Computed values

Formula, Space group, System, Method, Remark, Result, measured
Pb3SnTe4, C2/m, -, DFT (PBEsol), -, lowest zone-centre optic mode frequency (negative when imaginary) 38.32 1/cm; Tr(κL)/3 at 300 K 1.757 W/mK; average lattice thermal conductivity of the isotopically pure crystal at 300 K 1.763 W/mK, -
LuIrSi3, I4mm, -, HSE06 hybrid DFT, -, calculated band gap Eg 0.00 eV, -
CoPdNi4, Cmmm, +1.5% biaxial strain in the (001) plane, HSE06 hybrid DFT, doubtful: it relaxed to a cell whose proportions differ from the given one's by over 8%, calculated band gap Eg 0.00 eV, -
MnAlTe, #216, -, HSE06 hybrid DFT, not the ground state; without LO-TO splitting, highest phonon wavenumber at q = 0 (without LO–TO splitting) 77 1/cm, -
K2Li4AsSb, Pmm2, -, WC, -, electron band mass 0.21 m_e, -
Hf6W3Pd2Au, Cmmm, -, PET-MAD-S 1.6 (machine-learned potential), -, G_VRH 53.24 GPa; VRH Young's modulus 142.2 GPa; max. Γ phonon freq. (computed cell) 172.7 1/cm; Hf2WPd–Hf2WAu mixing energy (P4/mmm endmembers as reference) 1.318 meV/atom; Poisson's ratio (Hill) 0.336; isotropic aggregate VP 3.746 km/s, -
monoclinic Cu2GeS3, Cc, -, HSE06 hybrid DFT, -, calculated band gap Eg 1.24 eV, "band gap = 1.65 eV (powder, 295 K, quantum-efficiency edge)"
Na6OS2, P-3m1, -, r2SCAN+D4, -, hole effective mass (harmonic mean over directions) 0.946 m_e, -
In4As2PSb, #82, +2% isotropic strain within the (001) plane, r2SCAN meta-GGA, without LO-TO splitting, highest phonon wavenumber at q = 0 (without LO–TO splitting) 287 1/cm, -
CsNa4CuO2Se, #123, -, HSE12, -, average volume per atom 23.4 Å3/atom, -
RuBiSe, #14, -, r2SCAN+D3(BJ)-ATM, -, electron band mass 0.49 m_e, -
fluorite-type PtAl2, -, -, OFR2, -, average volume per atom 17.0 Å3/atom, volume = 17.20 Å³/atom (diffraction)
Li2InGaTe4, #82, -, DFT (PBEsol), -, electron band mass 0.21 m_e, -
SrBi2TiO6, R3, at 4 GPa, r2SCANh, -, calculated Eg (direct) 3.938 eV, -
BeHg5Se4Te2, #156, -, DFT (PBEsol), -, C44 13.15 GPa; Poisson's ratio (Hill) 0.398; isotropic aggregate VP 2.868 km/s; transverse elastic wave velocity in the polycrystal 1.181 km/s; Debye characteristic temperature from elastic data 130.0 K, -
CdN6, #5, "ε = +2.4% along [100], all other strain components zero", r2SCAN meta-GGA, without LO-TO splitting, highest phonon wavenumber at q = 0 (without LO–TO splitting) 2182 1/cm, -